We ran PBEsol+D3 on a (111) slab of gray tin (Sn) (slab thickness 15.1 Å, H-passivated) (remark: doubtful) and found that its DOS near E_F (about ±0.2 eV) is 0.022 states/eV per atom. When a TiP(11-20) slab in P63/mmc, #194 (film thickness 5.2 Å) is calculated with DFT-LDA (remark: doubtful: it includes the strain energy of another functional's geometry), the surface energy per unit area is 2.12 J/m^2. When a sheet of ordered Sn0.5Ge0.5Te2 is calculated with r2SCAN meta-GGA, the DOS near E_F (about ±0.4 eV) is 0.526 states/eV per atom. When NiMo in P4/mmm, #123 is calculated with SevenNet-0 (machine-learned potential) (remark: doubtful: it relaxed to a cell whose proportions differ from the given one's by over 8%), the volume per atom is 13.3 Å³ per atom. When Al4PSbAs2 in Pm, #6 is calculated with DFT (PBE), the calculated energy gap is 0.72 eV. We ran DFT (PBE) on the (010) surface of ScNb2VB4 in Amm2 (8.3 Å film) and found that its surface energy per unit area is 3.13 J/m^2. We ran DFT (PBEsol) on a Bi3SbSe3Te3(010) slab in Cm, #8 (film thickness 8.5 Å) and found that its CBM depth below vacuum is 4.10 eV. We ran DFT (PBEsol) on an ordered Cd0.5Hg0.5Te(11-20) slab in R3m, #160 (film thickness 9.4 Å) and found that its CBM depth below vacuum is 4.18 eV. We ran PBE+D2 on a sheet of VSeTe in P-3m1, #164 (3-layer) (remark: doubtful) and found that its work function φ is 5.28 eV. When a neutral silver-site vacancy in cubic Ag2O (oxygen-rich, 24 atoms/cell) is calculated with DFT (PBE), the formation enthalpy is 0.60 eV. When Si2GeO6 in C222 is calculated with HSE06 hybrid DFT, the calculated energy gap is 6.65 eV. When an InAgAsI(11-20) slab in R3m, #160 (film thickness 8.6 Å) is calculated with DFT-LDA, the mean NN distance is 2.571 Å, the vertical distance between the film's topmost and bottommost nuclei is 7.169 Å and the shortest nearest-neighbor distance is 2.469 Å. We ran PBE+D3(BJ) on a sheet of ordered In0.5Ga0.5Se in Pmn21, #31 (1-layer slab) and found that its formation enthalpy is -0.44 eV atom⁻¹. We ran r2SCAN meta-GGA on a (11-20) film of VSe (≈7 Å thick, Se → S substitution at the outermost Se sites) and found that its total magnetic moment per atom is 1.35 μ_B/atom. When a TiSiN2O(010) slab in Cc, #9 (film thickness 11.6 Å) is calculated with DFT-LDA, the CBM depth below vacuum is 3.70 eV. When ordered Sb2Se0.5Te2.5 in C2/m, #12 is calculated with DFT-LDA, the shortest nearest-neighbor distance is 2.974 Å. When NbTi2Zr2N5 in Immm, #71 is calculated with DFT (PBE) (remark: doubtful: it includes the strain energy of another functional's geometry), the formation enthalpy is -1.56 eV atom⁻¹. When Sr7Mg in P-6m2 is calculated with PET-OMat-S (machine-learned potential), the B_0 is 12 GPa. When a neutral nitrogen-site vacancy (next to 1 Si) in ZnSiN2 in P3m1, #156 (biaxially strained by -0.75% in the (0001) plane (ordered-cell indices), supercell of 36 atoms) is calculated with DFT (PBEsol), the maximum host-atom displacement is 0.270 Å. When the (100) surface of TiNbO4 in Cmmm (13.2 Å film) is calculated with r2SCAN meta-GGA (remark: doubtful: it includes the strain energy of another functional's geometry), the surface energy per unit area is 0.69 J/m^2. When Ca substituting for Li in LiC in Immm (1 in 16) is calculated with DFT (PBEsol) (remark: doubtful), the lattice parameter c is 5.499 Å. When TeMoO6 in P4mm is calculated with WC (remark: doubtful: it includes the strain energy of another functional's geometry), the formation enthalpy is -1.38 eV atom⁻¹. When a neutral arsenic-on-gallium antisite defect in Al2GaPAs2 in P3m1, #156 (24-atom supercell, referenced to the pure elements) is calculated with PET-OMat-S (machine-learned potential), the formation enthalpy is 1.89 eV. We ran PBE+D3(BJ) on a sheet of WSSe in R3m, #160 (3-layer) and found that its mean NN distance is 2.454 Å, its thickness excluding van der Waals radii is 15.71 Å and its average spacing between neighboring layers is 6.222 Å. We ran BLYP on Co in Fm-3m and found that its DOS near E_F (about ±0.2 eV) is 1.173 states/eV per atom, its Fermi-surface average of v_F is 3.745 10⁵ m/s, its spin polarization around the Fermi energy is -74.87 % and its largest on-site spin moment is 1.709 μ_B. In experiments on Co (cubic close-packed (fcc), nanocrystalline, Fm-3m), the ordered moment is 1.8 μB (film, 21.6 nm, for Co, 300 K, SQUID magnetometry). When a SnFe3(0001) slab in P63/mmc, #194 (film thickness 8.5 Å) is calculated with DFT-LDA, the total magnetic moment per atom is 1.60 μ_B/atom. When a sheet of ordered W0.5Mo0.5O3 in Pm, #6 (2-layer) is calculated with rev-vdW-DF2, the effective mass of electrons is 0.52 m_0. When a sheet of FePTe3 in R-3 (1 layer) is calculated with DFT-LDA (remark: doubtful: it includes the strain energy of another functional's geometry), the formation enthalpy is 0.01 eV atom⁻¹. When a sheet of MoTe4Br in P-1, #2 (1-layer slab) is calculated with r²SCAN+rVV10, the mean NN distance is 2.758 Å, the thickness excluding van der Waals radii is 4.584 Å, the a-axis length is 6.833 Å and the lattice parameter b is 15.90 Å. We ran DFT (PBEsol) on PbSnGe6Te8 in Cm, #8 and found that its volume per atom is 27.5 Å³ per atom. When S substituting for C (site 3 of 5) in Si6C5Ge in Cm (1 in 15) is calculated with PBE+D3 (remark: doubtful: it includes the strain energy of another functional's geometry), the energy of substitution is 0.94 eV. We ran HSE06@PBE on a rutile HfO2(100) slab in P42/mnm, #136 (film thickness 12.1 Å) and found that its calculated direct gap E_g,dir is 5.846 eV. Measurements on bulk HfO2 (phase not stated) find a smallest direct gap of 5.9 eV.